Crystal, Symmetry, experiment, Functional, Computed least direct gap with spin-orbit coupling [eV]
ZnCs3I5, "Pnma, #62", "optical gap = 4.33 eV (zero-dimensional halide with isolated ZnI4 tetrahedra, diffuse reflectance)", r²SCAN+rVV10, 3.44
CaCeAc2P4, P2/m, -, r²SCAN+rVV10, 0.21
scandium tellurate, "P4_2/mnm, #136", -, DFT-r2SCAN, 3.10
CsC4O3N2H4I, "P-1, #2", -, DFT-r2SCAN, 2.85
AuHgRbS2, "P2/c, #13", -, r²SCAN+rVV10, 2.23
HfAgKTe3, "P2_1/m, #11", -, r²SCAN+rVV10, 0.28
HgBr2·H2O, "Cmc2_1, #36", -, r²SCAN+rVV10, 2.43
Zn2TlLiO4, "I-42m, #121", -, DFT-r2SCAN, 0.74
PbCaSe2, "P4/mmm, #123", -, r²SCAN+rVV10, 0.15
GaBiSr2O6, "P2_1/c, #14", -, DFT-r2SCAN, 1.29
PdGa2I6Br2, C2/m, -, r²SCAN+rVV10, 1.50
SnYRbTe3, "P2_1/m, #11", -, r²SCAN+rVV10, 1.01
Cs3TlS2O8, "P-3m1, #164", -, DFT-r2SCAN, 4.42
TlBiOSe, P4/nmm, -, r²SCAN+rVV10, 0.76
Ba3Tl2I8, "C2/m, #12", -, r²SCAN+rVV10, 3.16
K2PtN4O8Cl2, "P2_1/c, #14", -, DFT-r2SCAN, 2.31
K2SeI6, I4/m, -, r²SCAN+rVV10, 1.32
SrThP2O8, "C2, #5", -, DFT-r2SCAN, 5.48
Ga3CuAs2Te2, "P-4m2, #115", -, r²SCAN+rVV10, 0.28
rhombohedral lead phosphate, -, -, r²SCAN+rVV10, 3.53
Ca4Sb2S, "I-42d, #122", -, r²SCAN+rVV10, 1.32
ThNaCsCl6, "P-31c, #163", -, r²SCAN+rVV10, 5.29
KAgTeCl6, P312, -, r²SCAN+rVV10, 2.30
Ir2CdSe4, "Fd-3m, #227", -, DFT-r2SCAN, 0.92
SnCaSe3, "R-3, #148", -, r²SCAN+rVV10, 1.36
La2LiRbTe4, "Cmcm, #63", -, r²SCAN+rVV10, 1.48
SnKS4, "P2_1/c, #14", band gap = 2.16 eV (monoclinic), r²SCAN+rVV10, 1.74
RaClF, "P4/nmm, #129", -, r²SCAN+rVV10, 5.98
AgTl2SbSe4, "C2, #5", -, r²SCAN+rVV10, 0.94
V2MgTe2O10, "P-1, #2", -, DFT-r2SCAN, 2.33
Ni4Hf3Sb4, "I-42m, #121", -, DFT-r2SCAN, 1.10
PbTl2GeCl6, "C2/m, #12", -, r²SCAN+rVV10, 1.51